{"compound": "Ba2ZrHfO6", "space_group": "P4/mmm", "method": "DFT-PBE", "atomic volume [Å³/atom]": 15.0}
{"compound": "CO4Si", "space_group": "P-3m1", "method": "MACE-MPA-0 (machine-learned potential)", "atomic volume [Å³/atom]": 13.8}
{"compound": "NiRu", "space_group": "P3m1", "method": "PET-OMat-S (machine-learned potential)", "atomic volume [Å³/atom]": 12.5}
{"compound": "Nb2CSi", "space_group": "R-3m", "method": "DFT-PBE", "atomic volume [Å³/atom]": 14.3}
{"compound": "brannerite-type CdO6V2", "space_group": "C2/m", "system": "(010) in-plane biaxial strain of +3%", "method": "AM05", "atomic volume [Å³/atom]": 12.3, "experiment": "unstrained CdO6V2 (C2/m): volume = 12.01 Å³/atom (diffraction)"}
{"compound": "CsF2Na", "space_group": "R-3m", "system": "(0001) in-plane biaxial strain of +0.5%", "method": "revPBE", "atomic volume [Å³/atom]": 21.8}
{"compound": "BaMoO8P2", "space_group": "C2/m", "system": "+2% [001] uniaxial strain", "method": "MACE-MPA-0 (machine-learned potential)", "atomic volume [Å³/atom]": 15.1, "experiment": "unstrained BaMoO8P2 (C2/m): volume = 14.06 Å³/atom (diffraction)"}
{"compound": "B2NP", "space_group": "P3m1", "method": "DFT (LDA)", "atomic volume [Å³/atom]": 8.5}